Simulation summary

Na5PuO6 (space group C2/m), P substituting for O (site 1 of 2), 1 in 18 / hybrid DFT (HSE06) (remark: doubtful) / computed largest spacing between adjacent energy levels near the Fermi level 1.712 eV
MgCdZn2Te4 (space group #6), neutral zinc antisite on the cadmium site, 32-atom supercell / hybrid DFT (HSE06) / computed largest spacing between adjacent energy levels near the Fermi level 1.992 eV / computed energy separation between the highest filled and lowest empty states 1.992 eV
wurtzite CdS (space group P63mc), Ge substituting for S, 1 in 24 / r2SCAN+D3(BJ) / computed largest spacing between adjacent energy levels near the Fermi level 0.642 eV / computed energy separation between the highest filled and lowest empty states 0.642 eV; vs lab value: undoped CdS (P63mc): band gap = 2.5 eV
Mg3Cd2HgTe6 (space group #8), neutral cadmium vacancy defect (site 1 of 2), 36-atom supercell / hybrid DFT (HSE06) / computed largest spacing between adjacent energy levels near the Fermi level 1.740 eV / computed energy separation between the highest filled and lowest empty states 0.000 eV
ordered MgS0.8Se0.2 (space group #139), calcium on the magnesium site (next to 2 S and 4 Se), site fraction 1/25 / hybrid DFT (HSE06) / computed largest spacing between adjacent energy levels near the Fermi level 3.596 eV / computed energy separation between the highest filled and lowest empty states 3.596 eV
K2LaO6At (space group #225) / DFT (r2SCAN) / computed largest spacing between adjacent energy levels near the Fermi level 3.230 eV / computed energy separation between the highest filled and lowest empty states 1.379 eV
ScIn4GaN6 (space group Cm), C substituting for N (site 5 of 6), 1 in 18 / r2SCAN+rVV10 / computed largest spacing between adjacent energy levels near the Fermi level 0.810 eV / computed energy separation between the highest filled and lowest empty states 0.810 eV
HgZn6S5Se2 (space group #160) / sX-LDA / computed largest spacing between adjacent energy levels near the Fermi level 0.927 eV / computed energy separation between the highest filled and lowest empty states 0.927 eV
Pb4SSe3 (space group Imm2), neutral Se vacancy (site 1 of 2), 32-atom cell / LC-ωPBE / computed largest spacing between adjacent energy levels near the Fermi level 2.909 eV / computed energy separation between the highest filled and lowest empty states 2.909 eV
YLuO3 (space group #8), nitrogen on the oxygen site (site 7 of 9), site fraction 1/18 / hybrid DFT (HSE06) / computed largest spacing between adjacent energy levels near the Fermi level 2.735 eV / computed energy separation between the highest filled and lowest empty states 2.255 eV / cell spin magnetic moment 1 μ_B / max. atomic spin moment m_s 0.714 μ_B
Li2UMo2O10 (space group P-1), F substituting for O (site 4 of 5), 10% F / r2SCAN50 (remark: doubtful) / computed largest spacing between adjacent energy levels near the Fermi level 4.644 eV
Y2CI2 (space group P-3m1), neutral C vacancy, 45-atom cell / TPSSh (remark: doubtful: the k-mesh, or the interpolation on it, may be too coarse) / computed largest spacing between adjacent energy levels near the Fermi level 0.517 eV / computed energy separation between the highest filled and lowest empty states 0.346 eV / cell spin magnetic moment 2 μ_B / max. atomic spin moment m_s 0.092 μ_B